Calculated properties

## wurtzite gallium monophosphide, (11-20) plane strained biaxially by -0.75%
GW (G0W0@HSE06) results
calculated smallest direct gap: 2.477 eV
measured: GaP (P63mc): band gap 2.19 eV (nanostructure, film, 10 K, photoluminescence excitation)

## GaIn<sub>4</sub>N<sub>5</sub> (I-4m2)
revPBE0 results
calculated smallest direct gap: 1.401 eV
measured: Ga0.2In0.8N (alloy, P63mc): band gap 0.98 eV (film, 10 K, photoluminescence)

## Al2PSb (Cm)
GW (G0W0@HSE06) results
calculated smallest direct gap: 1.808 eV

## GaSSeTl (P6<sub>3</sub>mc), (0001) plane strained biaxially by +1.2%
r2SCAN+D3(BJ) results
calculated smallest direct gap: 0.360 eV

## Li3PTeSe3 (Cm), -0.75% biaxial strain in the (100) plane
M08-SO results
calculated smallest direct gap: 4.600 eV

## BeMgP<sub>4</sub>Sn<sub>2</sub> (I-42m), using the BeMgSn<sub>2</sub>As<sub>4</sub> cell parameters
hybrid DFT (HSE06) results
calculated smallest direct gap: 1.180 eV

## AlCaGa<sub>3</sub>O<sub>7</sub> (P1), uniaxial strain ∥ [010]: +2%
DFT (PBEsol) results
remark: doubtful: the cell isn't fully relaxed
calculated smallest direct gap: 2.977 eV

## CsHSe (Pm)
rev-vdW-DF2 results
calculated smallest direct gap: 2.432 eV

## Ga3NP2 (Imm2), +1.6% biaxial strain in the (001) plane, other dimensions held
hybrid DFT (HSE06) results
calculated smallest direct gap: 1.133 eV

## C<sub>3</sub>Ge<sub>2</sub>Ti (P6<sub>3</sub>mc), using the TiSi<sub>2</sub>C<sub>3</sub> cell parameters
hybrid DFT (HSE06) results
calculated smallest direct gap: 2.502 eV

## Al3BP4 (R3m)
PBE0 results
calculated smallest direct gap: 2.738 eV

## S<sub>3</sub>Se<sub>3</sub>SiSn<sub>2</sub> (P3m1)
r2SCAN+D3(BJ) results
calculated smallest direct gap: 1.275 eV

## Cd<sub>4</sub>MgSTe<sub>4</sub> (R3m)
DFT (PBEsol) results
calculated smallest direct gap: 0.390 eV

## CuHg2InTe4 (Cm), +1.2% biaxial strain in the (010) plane
hybrid DFT (HSE06) results
calculated smallest direct gap: 0.287 eV

## ZnSiN2 (R3m), at 2.5 GPa
DFT (PBEsol) results
calculated smallest direct gap: 0.787 eV

## CaO<sub>6</sub>SeSn (P312)
DFT (LDA) results
calculated smallest direct gap: 2.693 eV

## CaFHO (R3m)
DD-r2SCANH results
calculated smallest direct gap: 9.696 eV

## Al<sub>5</sub>As<sub>5</sub>GaP (P3m1), (0001) plane strained biaxially by +2.4%
hybrid DFT (HSE06) results
calculated smallest direct gap: 1.792 eV

## wurtzite cadmium monoxide
hybrid DFT (HSE06) results
calculated smallest direct gap: 1.105 eV
measured: CdO (Fm-3m): smallest direct gap 2.35 eV (295 K)

## Cd<sub>5</sub>Se<sub>6</sub>Zn (P3m1)
hybrid DFT (HSE06) results
calculated smallest direct gap: 1.536 eV

## Ga<sub>2</sub>SeTe (P-6m2), +2.4% uniaxial deformation along [11-20], cell otherwise fixed
DD-r2SCANH+SOC results
calculated smallest direct gap: 0.908 eV
measured: GaTe0.5Se0.5 (alloy, monoclinic, C2/m): band gap 1.8 eV (nanostructure, photoluminescence)

## F<sub>2</sub>HfN<sub>2</sub>O<sub>6</sub> (P-3m1)
rVV10 results
calculated smallest direct gap: 2.392 eV

## HfMgN<sub>2</sub> (Pnma)
hybrid DFT (HSE06) results
calculated smallest direct gap: 2.762 eV

## As<sub>2</sub>BeCs<sub>4</sub> (R-3m), using the Cs<sub>4</sub>BeP<sub>2</sub> cell parameters
DD-RSH-CAM+SOC results
calculated smallest direct gap: 2.517 eV